With r2SCAN meta-GGA, we obtain for neutral interstitial lithium (Liᵢ) in Ge₃N₄ (germanium(IV) nitride) (P31c, no. 159) (28-atom cell) a calculated largest spacing between adjacent energy levels near the Fermi level of 2.261 eV and a calculated HOMO-LUMO gap of 0.000 eV.
Calculations on the (11-20) surface of MoIr (P-6m2) (4.1 Å film) with DFT-LDA yield an average nearest-neighbour interatomic distance of 2.552 angstrom, a film thickness measured between the outermost atomic centers of 2.570 angstrom and a min. internuclear distance of 2.499 angstrom.
With DFT-LDA, we obtain for a nanosheet of CuO₂Sn (P4mm, no. 99) (3 layers) (remark: doubtful) a WF of 5.20 eV.
With DFT (PBEsol), we obtain for rock-salt lead(II) sulfide(001) surface (15.1 Å film) a conduction band minimum below the vacuum level of 3.71 eV. Measurements on PbS (Fm-3m) find an electron affinity of 4.6 eV (300 K).
With DFT (PBEsol), we obtain for CoNi(001) surface (Pmmn, no. 59) (8.5 Å film) a net spin moment of 1.27 μB per atom.
With optB88-vdW, we obtain for the (010) surface of Sc2In2AlN5 (Imm2) (9.1 Å film) a conduction band minimum below the vacuum level of 3.36 eV.
Calculations on BFeNi(010) surface (Ima2, no. 46) (5.0 Å film) with vdW-DF-cx (remark: doubtful: it includes the strain energy of another functional's geometry) yield an E_surf of 3.53 J m-2.
With DFT (PBEsol), we obtain for Ga₂InSb₃ (Imm2, no. 44) a formation energy per atom of -0.10 eV per atom.
Calculations on C₅Hf₂MoZr₂ (R-3m, no. 166) with DFT (PBEsol) yield a density of states within about 0.4 eV of the Fermi energy of 0.245 states/eV per atom.
With DFT (PBEsol), we obtain for Ti2TaAl5 (P4/mmm) a density of states within about 0.4 eV of the Fermi energy of 0.519 states/eV per atom.
Calculations on rock-salt indium(III) phosphide(001) surface (Fm-3m, no. 225) (10.9 Å film) with LDA (VWN) yield a density of states within about 0.2 eV of the Fermi energy of 0.472 states/eV per atom.
With MACE-MPA-0 (machine-learned potential), we obtain for neutral interstitial lithium (Liᵢ) in ordered Si₀.₇₅Ge₀.₂₅O₂ (C2, no. 5) (24-atom cell, from the pure elements) a formation enthalpy of -0.98 eV.
With HSEsol, we obtain for the (0001) face of Fe₂O₃ (iron(III) oxide) (R-3c, no. 167) (8.9 Å film) a largest atomic spin magnetic moment of 3.920 μ_B.
With r2SCAN meta-GGA, we obtain for PdSe2 (Pa-3) a mean atomic volume of 20.2 A^3/atom. When PdSe2 (Pbca) is measured, the volume is 21.20 Å³/atom (diffraction).
Calculations on tetragonal strontium nickel tungstate with DFT (PBEsol) (remark: not the ground state) yield a largest atomic spin magnetic moment of 1.621 μ_B. Experiment gives it an ordered moment of 1.9 μB (for Ni, give or take 0.2, at 1.5 K, by neutron diffraction, on a powder).
Calculations on cubic ClCsO₄ with PBE0@PBE yield a calculated Eg of 8.24 eV.
Calculations on rock-salt indium(III) nitride(001) surface (9.3 Å film) with PW91 yield a WF of 4.23 eV.
Calculations on the (010) surface of WPSb (Cmc21) (18.1 Å film) with r²SCAN+rVV10 yield a WF of 4.89 eV.
With DFT (PBEsol), we obtain for Ag₃Cd(0001) surface (P6₃/mmc, no. 194) (7.2 Å film) a WF of 4.56 eV.
Calculations on ordered Ge₀.₂₅Si₀.₇₅(11-20) surface (P3m1, no. 156) (7.7 Å film, hydrogen-capped) with DFT (PBEsol) yield an IP of 4.81 eV.
With DFT-LDA, we obtain for a nanosheet of NiPS₄ (C2/m, no. 12) (2 layers) a net spin moment of 0.00 μB per atom.
Calculations on PbSeSnTe(11-20) surface (R3m, no. 160) (4.5 Å film) with DFT-LDA yield an IP of 4.86 eV.
With revPBE, we obtain for the (010) surface of β-Ag2Te (P21/c) (6.6 Å film) (remark: doubtful: it includes the strain energy of another functional's geometry) an E_surf of 0.18 J m-2.
With DFT (PBE), we obtain for the neutral lithium self-interstitial (Liᵢ) in ordered LiCl₀.₅Br₀.₅ (P4/mmm, no. 123) (32-atom cell, from the pure elements) a formation enthalpy of 2.06 eV.
Calculations on neutral sulfur on the tungsten site (S_{W}) in a sheet of WS₂ (tungsten disulphide) (36-atom cell) with DFT (PBEsol) yield an IP of 5.32 eV.
With MACE-MPA-0 (machine-learned potential), we obtain for CaHfO₆PbTi (Pm, no. 6) a VRH shear modulus G of 46.90 GPa, a Hill-averaged Young's modulus of 124.4 GPa, a maximum zone-centre vibrational frequency of the computational cell of 798.5 1/cm, a ν_VRH of 0.327, a polycrystalline longitudinal elastic wave velocity vl of 5.089 km/s and a transverse wave speed cT in a polycrystalline solid of 2.582 km/s.
With PET-OMat-S (machine-learned potential), we obtain for ordered Sn₀.₅Si₀.₅C (P6₃mc, no. 186) a C44 of 104.5 GPa.
Calculations on chalcopyrite MgSiAs2 (I-42d) with DFT (PBE) yield a unit-cell edge length a of 5.968 angstrom and a c of 10.82 angstrom. In experiments on it, a = 5.908, c = 10.6 Å.
With DFT (PBE), we obtain for the (100) surface of Ti2CSi (P21/m) (14.0 Å film) an average nearest-neighbour interatomic distance of 2.199 angstrom, a film thickness measured between the outermost atomic centers of 12.22 angstrom and a min. internuclear distance of 2.069 angstrom.
Calculations on a (11-20)-oriented film of ordered Ga₀.₅Al₀.₅N (about 8 Å thick, with In for the outermost Ga) with DFT (PBE) yield a conduction band minimum below the vacuum level of 3.81 eV.
Calculations on WZ aluminum arsenide(11-20) surface (10.0 Å film) with MACE-MPA-0+D3(BJ) (machine-learned potential) yield an E_surf of 0.83 J m-2.
With vdW-DF2, we obtain for Ag₂Sn₂Sr(100) surface (I4/mmm, no. 139) (4.6 Å film) a calculated Eg of 0.00 eV.